Simulation summary

Crystal	Space group	Functional	Cell volume per atom [Å³ per atom]	observed
orthorhombic Sc3RhS6	Fdd2, orthorhombic	r2SCAN+rVV10	19.7	-
ZrTaN3	Cmcm	GGA-PBEsol	11.0	-
triclinic LiCuP6O16	P1, triclinic	r2SCAN+rVV10	11.7	-
HfSi23O48	C2/m	r2SCAN0	7.8	-
monoclinic MgZnGaS3Cl	Pc, monoclinic	HSE	22.2	-
tetragonal BaSm2PtO5	P4/mbm, tetragonal	r²SCAN	14.7	volume 14.64 Å³/atom (diffraction)
rhombohedral Pt5Zn2AlSi7	R3m, rhombohedral	r²SCAN	16.1	-
orthorhombic ZrRhGe	Pnma, orthorhombic	r²SCAN	16.7	-